Calculated properties

DFT-PBE gives trigonal ordered Sc0.5In0.5N in P3m1 (ε_biax = +3.6% in the (0001) plane, all other strains zero) a strain energy E_s of 35.84 meV/atom and an average in-plane stress (tensile positive) of 9.799 GPa.
DFT-PBEsol predicts that zinc blende ZnS in F-43m (-2.4% uniaxial deformation along [111], cell otherwise fixed) has an average nearest-neighbor distance of 2.293 Å, a shortest center-to-vertex distance in the S coordination polyhedron of 2.293 Å and a distance from S to its farthest first-shell neighbor of 2.303 Å.
HSE06@PBE gives SiC in P-6m2 a computed E_g^dir of 3.846 eV. In the lab, SiC (3C, F-43m) shows a smallest direct gap of 6.0 eV (298 K).
DFT-PBEsol gives 3R-CaSi2 a basal-plane ρ_e-ph at 300 K of 40.06 micro-ohm cm, a phonon contribution to the c-axis resistivity at 300 K of 27.70 micro-ohm cm, an electron-phonon coupling strength λ of 0.166 and an electronic mean free path ℓ at 300 K of 13.28 nm. Experimentally, it has a resistivity of 33.2 μΩ cm (3-layer polytype, polycrystal, 273 K).
DFT-PBE gives cubic antiperovskite MgCNi3 (biaxially strained by +2% in the (001) plane) a computed VBM–CBM gap of 0.0 eV. In the lab, unstrained MgCNi3 (perovskite, Pm-3m) shows a band gap of 0 eV (a metal, no gap).
PET-OMAD-S (machine-learned potential) predicts that cubic SrH2 in Fm-3m has a polycrystalline shear modulus in the Voigt-Reuss-Hill approximation of 22.43 GPa, a VRH Young's modulus of 55.85 GPa, a second-order elastic constant C11 of 64.06 GPa, a second-order elastic constant C12 of 22.68 GPa, a second-order elastic constant C44 of 23.68 GPa and a Poisson's ratio (Voigt–Reuss–Hill average) of 0.245.
DFT-r2SCAN predicts that zinc blende GaAs has an electron effective mass m* of 0.05 m_0. Measurements on GaAs (F-43m) find an electron mass of 0.065 m_e (zincblende, 300 K).
rSCAN predicts that VFeSb in F-43m has a computed E_g^dir of 1.214 eV.